Simulation summary

ordered LiMg0.5Cd0.5As (P-4m2) by r²SCAN → volume 20.1 Å³ per atom
Ti4RuCu3 (Pmm2) by r²SCAN → volume 14.4 Å³ per atom
elemental silicon (C2/m) by GFN1-xTB (tight binding) → volume 22.9 Å³ per atom [expt.: Si (Fd-3m): volume 20.02 Å³/atom (298 K, diffraction)]
Hf3Co2Ni3 (P-62m) by MS-B86bl → volume 14.3 Å³ per atom
Hf6CN2 (P-31m), -1% biaxial strain in the (10-10) plane by SevenNet-0 (machine-learned potential) → volume 15.7 Å³ per atom
spinel nickel orthogermanate, +1.5% uniaxial deformation along [110] by r²SCAN → volume 10.0 Å³ per atom
Hf2TiGeO8 (Cmmm) by PBEsol → volume 11.1 Å³ per atom
Sr2BiSbO6 (R-3), at 12 GPa by PET-MAD-S 1.6 (machine-learned potential) → volume 13.7 Å³ per atom
Al5PtPd2 (I4/mmm) by EAM (force field) → volume 15.4 Å³ per atom
MnCuPt6 (I4/mmm) by SevenNet-l3i5 (machine-learned potential) → volume 15.0 Å³ per atom
triclinic CaGe2O5, -2.25% (001) biaxial strain by r²SCAN → volume 11.1 Å³ per atom [expt.: unstrained CaGe2O5 (P-1): volume 11.35 Å³/atom (diffraction)]
NiCrF5 (C2/c) by HSE06 → volume 12.5 Å³ per atom